First-principles data

At the HSE level, monoclinic NaCaTiCl₆ (C2/c) shows a calculated Eg^dir of 2.72 eV.
At the HSE level, monoclinic Pt₂RhO₆ (C2/m) shows a calculated Eg^dir of 1.33 eV.
According to HSE, tetragonal SrAmVO₄ (I4mm) has a calculated Eg^dir of 0.77 eV.
According to HSE, monoclinic K₃PrDy₂O₆ (C2/m) (remark: 4f levels left out) has a calculated Eg^dir of 5.40 eV.
According to HSE, triclinic C₁₀H₁₄Br₂ClN (P-1) has a calculated Eg^dir of 4.86 eV and a calculated Eg^SOC of 4.69 eV.
At the HSE level, tetragonal CuInI₄ (I-4) shows a calculated Eg^dir of 2.42 eV, a calculated Eg^SOC of 2.16 eV and a calculated direct band gap with SOC of 2.16 eV.
At the HSE level, monoclinic BaCa₂SnBr₈ (P2/m) shows a calculated Eg^dir of 3.94 eV, a calculated Eg^SOC of 3.83 eV and a calculated direct band gap with SOC of 3.85 eV.
At the HSE level, RbAgZn2Cl6 (C2/c) shows a calculated Eg^dir of 4.61 eV and a calculated Eg^SOC of 4.53 eV.
At the HSE level, CsMgPdF6 (Imma) shows a calculated Eg^dir of 2.75 eV.
According to HSE, monoclinic Tl₃ScU₂Se₆ (C2/m) has a calculated Eg^dir of 1.37 eV.
According to HSE, monoclinic SrCdTi₂O₆ (C2/c) has a calculated Eg^dir of 5.01 eV and a calculated Eg^SOC of 4.77 eV.
According to r2SCAN+rVV10, monoclinic BaSrSiSe₄ (P2₁/m) has a calculated Eg^dir of 2.83 eV.
According to HSE, monoclinic PtICl₃ (C2/m) has a calculated Eg^dir of 1.37 eV, a calculated Eg^SOC of 1.36 eV and a calculated direct band gap with SOC of 1.42 eV.
At the HSE level, rhombohedral Na₃Ho₃SnS₈ (R-3m) (remark: 4f levels left out) shows a calculated Eg^dir of 1.70 eV, a calculated Eg^SOC of 1.64 eV and a calculated direct band gap with SOC of 1.64 eV.
At the HSE level, monoclinic Na₂ZrSe₂S (C2/m) shows a calculated Eg^dir of 2.18 eV and a calculated Eg^SOC of 2.10 eV.
According to HSE, monoclinic SbF₄ (P2₁/c) has a calculated Eg^dir of 4.97 eV, a calculated Eg^SOC of 4.88 eV and a calculated direct band gap with SOC of 4.97 eV.
According to r2SCAN+rVV10, orthorhombic KPtPaSe₃ (Cmcm) has a calculated Eg^dir of 0.63 eV and a calculated Eg^SOC of 0.35 eV.
At the HSE level, BaZnOTe (P3m1) shows a calculated Eg^dir of 2.90 eV, a calculated Eg^SOC of 2.62 eV and a calculated direct band gap with SOC of 2.62 eV.
At the HSE level, rhombohedral KNaIn₂Br₆ (R3) shows a calculated Eg^dir of 2.48 eV and a calculated Eg^SOC of 2.21 eV.
According to HSE, tetragonal ordered Mg₀.₅Zn₀.₅O (I-42d) has a calculated Eg^dir of 3.75 eV and a calculated Eg^SOC of 3.75 eV. Experimentally, Mg0.5Zn0.5O (alloy) has a band gap of 4.5 eV (film). Experimentally, Mg0.5Zn0.5O (alloy, P63mc) has a band gap of 4.5 eV (film).
According to HSE, monoclinic C₂H₆CdCl₂N₁₀ (P2₁/c) has a calculated Eg^dir of 5.44 eV and a calculated Eg^SOC of 5.36 eV.
According to r²SCAN, delafossite AgRhO2 (R-3m) has a calculated Eg^dir of 1.11 eV.
According to HSE, trigonal RbNiCr₂O₈ (P-3) has a calculated Eg^dir of 2.00 eV.
According to HSE, ScGeMoO6 (P42nm) has a calculated Eg^dir of 2.40 eV.
According to HSE, Cs3BiF6 (P21/c) has a calculated Eg^dir of 6.37 eV, a calculated Eg^SOC of 5.40 eV and a calculated direct band gap with SOC of 5.40 eV.
According to HSE, monoclinic CsHoGeSe₃ (P2₁/m) (remark: 4f levels left out) has a calculated Eg^dir of 1.61 eV.
According to HSE, orthorhombic C₃H₇NNiO₇ (P2₁2₁2₁) has a calculated Eg^dir of 5.89 eV.
According to HSE, monoclinic InWO₄F (C2/m) has a calculated Eg^dir of 6.15 eV, a calculated Eg^SOC of 6.11 eV and a calculated direct band gap with SOC of 6.13 eV.
According to HSE, cubic CuCo₄GaSe₈ (F-43m) has a calculated Eg^dir of 1.50 eV, a calculated Eg^SOC of 0.80 eV and a calculated direct band gap with SOC of 1.35 eV.
According to HSE, orthorhombic DySI (Pmmn) (remark: 4f levels left out) has a calculated Eg^dir of 3.48 eV, a calculated Eg^SOC of 3.30 eV and a calculated direct band gap with SOC of 3.30 eV.
According to r²SCAN, monoclinic TmScO₂Te (P2₁/m) (remark: 4f levels left out) has a calculated Eg^dir of 2.30 eV, a calculated Eg^SOC of 1.59 eV and a calculated direct band gap with SOC of 2.21 eV.
At the HSE level, monoclinic Ba₂OsOF₆ (Cc) shows a calculated Eg^dir of 2.44 eV.